First-principles data

- (100) wurtzite-derived zinc silicon nitride surface, 10.5 Å thick film: HSE06@PBE calculated bandgap energy 3.47 eV
- ordered Sc₀.₅Al₀.₅N (space group R3̄m, #166), point defect Hg_Al, sublattice concentration 1/8: r2SCAN+rVV10 total spin magnetic moment of the cell 1 Bohr magnetons, largest on-site spin moment 0.141 Bohr magnetons
- B2 YZn: PBE lattice constant a 3.579 angstrom, density 5.588 g cm⁻³, nearest-neighbor distance averaged over all atoms 3.100 angstrom, average distance between Zn and its 8 nearest neighbours 3.100 angstrom [expt.: a = 3.578 Å (diffraction)]
- Sc2TiSiO7 (space group Cm), (010) surface, 4.3 Å film: PBE electron affinity χ 2.00 eV
- CdTiPAs (space group R3m, #160): PBEsol G_Hill 9.26 GPa, Young's modulus E in the Hill approximation 26.46 GPa, elastic constant C11 91.63 GPa, elastic constant C12 69.43 GPa
- InGaAlBN₄ (space group Pm, #6): PBE density 5.374 g cm⁻³, nearest-neighbor distance averaged over all atoms 1.786 angstrom, lattice constant a 4.983 angstrom, unit-cell parameter b 3.107 angstrom, length of lattice vector c 5.556 angstrom, ∠(a, c) of the conventional cell 90.69 deg
- MoSeTe (space group P6₃mc, #186): PET-OMAD-S+D3(BJ) (machine-learned potential) formation energy per atom -0.46 eV atom⁻¹
- GeSiC2 (space group P63mc), neutral O interstitial, 32-atom cell: PBEsol calculated largest gap near E_F 1.712 eV, calculated highest occupied to lowest unoccupied eigenvalue gap 1.712 eV
- ordered In₀.₅Ga₀.₅S₀.₅Se₀.₅ (space group R3m, #160), two-dimensional (2D) nanosheet, 1-layer slab: PBE+D3(BJ) energy of cleavage 0.31 J/m²
- (101̄0) ScNbInC surface (space group P6₃mc, #186), 5.6 Å thick film: PBEsol density of states within about 0.2 eV of the Fermi energy 0.822 states/eV per atom
- In₆C₃Te₂S (space group Cm, #8): PBEsol (remark: doubtful: it includes the strain energy of another functional's geometry) energy of mixing ΔE_mix (reference states: In₂CTe and In₂CS, both in space group R3m) 3.758 meV/atom
- cubic diamond (carbon): revPBE cell volume per atom 5.7 Å^3/atom [expt.: volume = 5.67 Å³/atom (303 K, diffraction)]
- (100) ordered PbS₀.₂Se₀.₈ surface (space group Immm, #71), 8.7 Å thick film: rSCAN ionization energy 5.01 eV
- InGaPAs (space group P3m1): PBEsol lattice constant a 4.064 angstrom, length of lattice vector c 13.44 angstrom
- ordered GaP₀.₇₅As₀.₂₅ (space group R3̄m, #166), point defect V_Ga[0] (next to 1 Ga and 3 P), supercell size: 32 atoms: PBEsol+D3(BJ) (remark: doubtful: the moment doesn't fit the electron count, so bands are partly filled on this k-mesh) total spin magnetic moment of the cell 0.570 Bohr magnetons, largest on-site spin moment 0.055 Bohr magnetons
- In₂GaP₃ (space group P3m1, #156): LDA calculated largest gap near E_F 0.475 eV, calculated highest occupied to lowest unoccupied eigenvalue gap 0.475 eV